With r2SCAN+D4, we obtain for Zr2PSe2 (P63mc) a calculated VBM–CBM gap of 0.0 eV.

Calculations on VAl6Lu17O36 (P1) with DFT (r2SCAN) yield a D_calc of 8.53 g/cm3, an energy relative to the most stable decomposition products of 43 meV atom⁻¹ and a cohesion energy of 7.01 eV per atom.

Calculations on ThCr2Si2-type Co2SrSi2 with DFT (r2SCAN) yield a D_calc of 5.25 g/cm3, an energy relative to the most stable decomposition products of -10 meV atom⁻¹, a cohesion energy of 4.56 eV per atom and a DOS at EF of 0.31 per eV per atom.

With r2SCAN+U, we obtain for V3HfO9 (Cc) a volumetric strain ΔV/V0 due to filling with Li of 0.8 %, an average open-circuit voltage (OCV) for Li insertion of 2.33 V, an energy above competing phases after full Li insertion of 110 meV atom⁻¹, an inserted Li per f.u. of 1 and an average binding energy per Li atom in the voids of 2.33 eV.

With DFT (r2SCAN), we obtain for HfSc3Si8 (Pmm2) a formation energy from the elements of -0.5 eV per atom.

With r2SCAN+rVV10, we obtain for CaIn2Te4 (I-4) a formation energy from the elements of -0.8 eV per atom.

With DFT (r2SCAN), we obtain for Ir6Ti2B(111) surface (Fm-3m) an E_vac − EF of 5.5 eV.

Calculations on cubic perovskite barium stannate with r2SCAN+rVV10 yield a hole polaron level depth (ε_pol − E_VBM) of 0.95 eV and an EST(h⁺) of 0.218 eV.

Calculations on Sc5Se2(201) surface (C2/c) with DFT (r2SCAN) yield a surface energy γ of 1.1 J/m^2.

Calculations on Ga2Fe5Mn5 (Cm) with DFT (r2SCAN) (remark: the magnetic order is undecided) yield a largest atomic magnetic moment of 3.44 μB, a μ_0M_s of 0.49 T and a magnitude of the spin polarization at the Fermi level of 14 %.

Calculations on Sc2PTe (R-3m) with DFT (r2SCAN) yield a magnetic moment of 0.0 μ_B/atom.

Calculations on AgAsSe (Pnma) with r2SCAN+rVV10 yield a formation energy from the elements of -0.1 eV per atom.

With r2SCAN+rVV10, we obtain for LiGa5 (P6/mmm) a magnetic moment of 0.0 μ_B/atom.

Calculations on LaSr2SbO6(111) surface (P21/c) with DFT (r2SCAN) yield a VBM depth below vacuum of 5.5 eV.

Calculations on Pd3Ta3Te14 (P21/m) with hybrid DFT (HSE06) yield a calculated VBM–CBM gap of 0.0 eV. Experimentally, Pd3Ta3Te14 (P21/m) has a band gap of 0 eV (monoclinic layered, PdTe2 chains, metallic, no gap).

Calculations on the (51-2) surface of AgCdInPo3 (Cm) with DFT (r2SCAN) yield a surface energy γ of 0.2 J/m^2.

Calculations on Na2Sn3I8 (C2/m) with hybrid DFT (HSE06) yield a calculated direct gap Eg^dir of 2.81 eV.

Calculations on Cd3Ag3Y2 (R3m) with r2SCAN+rVV10 yield an elongation of the Wulff shape of 1.02, a flatness of the equilibrium crystal habit of 1, a mean specific surface energy of the Wulff polyhedron of 1.27 J/m^2, an E_f of a 5 nm nanoparticle of -0.099 eV per atom and a particle sphericity from the Wulff construction of 0.96.

With DFT (r2SCAN), we obtain for ReMo2In18O36 (P-3) a D_calc of 7.15 g/cm3, an energy relative to the most stable decomposition products of 35 meV atom⁻¹ and a cohesion energy of 4.73 eV per atom.

Calculations on RuLuB2(201) surface (Pnma) with DFT (PBEsol) yield a surface energy γ of 2.6 J/m^2.

Calculations on the (001) surface of Ce2Ru3Ir3B4 (P2/m) with DFT (r2SCAN) yield a surface energy γ of 2.4 J/m^2.

Calculations on UBa2O5 (C2/c) with a search for surface states (r2SCAN) (remark: may differ on a face or cut of like energy) yield a calculated in-gap extent of unoccupied surface states below the bulk CBM of 0.00 eV, a calculated energy by which filled surface states extend into the bandgap of 0.06 eV and a calculated part of the energy gap Eg taken up by surface states of 0.06 eV.

With derived from HSE06, and from the study of self-trapping (r2SCAN, with the carrier's self-interaction removed), with any spin-orbit correction, we obtain for Na2SnF6 (P42/mnm) a calculated band gap (including any spin-orbit correction) minus the self-trapped electron level depth of 4.55 eV.

With r2SCAN+rVV10, we obtain for In3Se2S2 (R-3m) a D_calc of 5.67 g/cm3, an energy relative to the most stable decomposition products of 44 meV atom⁻¹, a cohesion energy of 3.46 eV per atom and a DOS at EF of 0.14 per eV per atom.